| crystal | space group | functional | remark | volume [Å³/atom] | expt. |
|---|---|---|---|---|---|
| In2Sc3AlN6 | Cm | PBEsol | - | 11.2 | - |
| monoclinic Ni6PdCoGe4Si4 | Cm | PET-OMat-S (machine-learned potential) | - | 13.2 | - |
| rhombohedral HfSiC2 | R3m | PBE | - | 13.3 | - |
| orthorhombic HfGeO4 (hafnium germanate) | Cmmm | PBEsol | - | 11.0 | HfGeO4 (I41/a): volume 10.34 Å³/atom (diffraction) |
| tetragonal Li2CN2 (lithium carbodiimide) | I4/mmm | PBE | - | 11.9 | volume 11.78 Å³/atom (diffraction) |
| Sr2Br3I | P-6m2 | PET-OMAD-S (machine-learned potential) | - | 47.6 | - |
| BeVMn | Ama2 | PBEsol | - | 10.4 | - |
| trigonal SiGe3 | P3m1 | PET-OMAD-S (machine-learned potential) | - | 22.0 | - |
| tetragonal Mg2Li2AsP | P-4m2 | rev-vdW-DF2 | - | 18.9 | - |
| monoclinic NiFe4 | C2/m | MACE-MPA-0 (machine-learned potential) | - | 11.8 | - |
| monoclinic SnGe3 | Cc | r2SCAN | - | 23.6 | - |
| rhombohedral GeScSbSe4 | R3m | PBE+D3(BJ) | - | 23.6 | - |
| delafossite silver aluminum oxide | R-3m | PBE | - | 11.4 | AgAlO2 (P63/mmc): volume 11.09 Å³/atom (diffraction) |
| tetragonal Ti2PbBaO6 | I4mm | PBE | doubtful: it relaxed to a cell whose proportions differ from the given one's by over 8% | 14.0 | - |
| monoclinic Sb4SeS3Te2 | Pm | r2SCAN+D4 | - | 28.2 | - |
| hexagonal close-packed palladium | - | MEAM (force field) | - | 14.7 | Pd (Fm-3m): volume 14.75 Å³/atom (diffraction) |
| trigonal CuLiCl2 | P3m1 | PBE+U | - | 20.6 | - |
| orthorhombic PdPtGeSi | Pmn2_1 | MACE-MPA-0 (machine-learned potential) | - | 15.8 | - |
| BaPbSSe | R3m | PBE | - | 31.9 | - |
| 4H hexagonal elemental silver | - | PBE | - | 17.9 | volume 18.04 Å³/atom (diffraction) |
| hcp Mg | P63/mmc | PET-MAD-S 1.6 (machine-learned potential) | - | 22.8 | volume 23.79 Å³/atom (diffraction) |
| monoclinic ZnCdCl4 | C2/m | PBE+D3(BJ) | - | 23.1 | - |
| rhombohedral GaAlIn2O6 | R3 | revPBE+D3(BJ) | - | 10.8 | - |
| L10 PtPd | - | r2SCAN | - | 15.1 | - |
| NbW2 | I4/mmm | PET-OMat-S (machine-learned potential) | - | 16.8 | - |
| monoclinic IrMnBr6 | C2/c | vdW-DF-cx | - | 26.3 | - |
| orthorhombic Mg6SiSnGe | Imm2 | TPSS | - | 23.2 | - |
| YLaSiGeO7 | P1 | MACE-MPA-0 (machine-learned potential) | - | 14.6 | - |
| W3MoS2O6 | Cm | PBE+D3(BJ) | - | 13.3 | - |
| Ga3AlSb4 | Amm2 | PET-MAD-S 1.6 (machine-learned potential) | - | 29.1 | - |
| hexagonal GaZr6Te2 | P-62m | r2SCAN | - | 21.9 | - |
| KLiTaNbO6 | C2 | PBEsol | - | 13.7 | - |